Calculated properties

tetragonal RbKCl2 (rubidium potassium chloride) in P4/mmm, +1% uniaxial strain along [100] / PW91 / atomic volume: 35.5 Å³/atom
tetragonal Mn-Fe-Ni compound MnFeNi6 in P4/mmm, -1.2% biaxial strain in the (001) plane / PET-OMat-S (machine-learned potential) / atomic volume: 11.0 Å³/atom
Si5GeP8 in Pm, +3% biaxial strain in the (010) plane / SevenNet-0 (machine-learned potential) / atomic volume: 22.2 Å³/atom
trigonal Ce2YScO6 (cerium yttrium scandium oxide) in P3m1, at 8 GPa / DFT (PBEsol) / atomic volume: 12.8 Å³/atom
trigonal CuInI4 (copper indium iodide) in P-3m1 / DFT-LDA / atomic volume: 29.8 Å³/atom
orthorhombic Hf3GeO8 in Pmm2 / DFT (PBEsol) / atomic volume: 10.7 Å³/atom
rhombohedral GaAl3O6 (gallium aluminum oxide) in R3 / SevenNet-0 (machine-learned potential) / atomic volume: 9.1 Å³/atom
trigonal Y2PTe2S in P-3m1 / DFT (PBE) / atomic volume: 24.6 Å³/atom
trigonal Zr2Mo3C3Sn2 in P3m1, at 6 GPa / PET-OMAD-S (machine-learned potential) / atomic volume: 16.9 Å³/atom
rhombohedral Al2AsSb in R3m, +2% uniaxial strain along [11-20] / DFT (PBE) / atomic volume: 27.1 Å³/atom
hexagonal Al3V3N8 (aluminum vanadium nitride) in P-6, -0.8% uniaxial strain along [1-100] / DFT (PBEsol) / atomic volume: 12.4 Å³/atom
orthorhombic Ni-Pd-Sn compound Ni3Pd3Sn2 in Pmm2 / MACE-MPA-0 (machine-learned potential) / atomic volume: 14.8 Å³/atom
cubic Nb6AlP (niobium aluminum phosphide) in Pm-3 / DFT-LDA / atomic volume: 16.1 Å³/atom
rhombohedral InBNAs in R3m / PBE+D3(BJ) / atomic volume: 15.1 Å³/atom
hexagonal CdIn2GeO6 in P-6m2, at 5 GPa / r2SCAN meta-GGA / atomic volume: 12.7 Å³/atom
hexagonal Mg4AsCl5 in P-62m / SevenNet-l3i5 (machine-learned potential) / atomic volume: 25.6 Å³/atom
CsCl-type MgAu, +1.5% biaxial strain in the (111) plane / EAM (force field) / atomic volume: 19.5 Å³/atom; vs experiment: unstrained MgAu (Pm-3m): volume = 17.48 Å³/atom (diffraction)
rhombohedral CuHP2O6 in R32 / MACE-MPA-0 (machine-learned potential) / atomic volume: 8.0 Å³/atom
hexagonal Ti-Ga compound Ti5Ga4 in P63/mcm / MACE-MPA-0 (machine-learned potential) / atomic volume: 16.1 Å³/atom; vs experiment: volume = 16.21 Å³/atom (diffraction)
AgNi2BiO4 in C2/m / PBE+U / atomic volume: 15.4 Å³/atom
tetragonal Fe-Pt-Ni compound FePt2Ni5 in P4/mmm, +0.75% biaxial strain in the (001) plane / PET-OMat-S (machine-learned potential) / atomic volume: 12.3 Å³/atom
rhombohedral In3GaAl4O12 (indium gallium aluminum oxide) in R3, at 5 GPa / DFT (PBEsol) / atomic volume: 9.7 Å³/atom
monoclinic GaAlN2O8 in C2, +1.6% biaxial strain in the (001) plane / SevenNet-0 (machine-learned potential) / atomic volume: 11.5 Å³/atom
tetragonal RuO2 (ruthenium oxide) in P42/mnm / PET-MAD-S 1.6 (machine-learned potential) / atomic volume: 10.4 Å³/atom; vs experiment: volume = 10.45 Å³/atom (diffraction)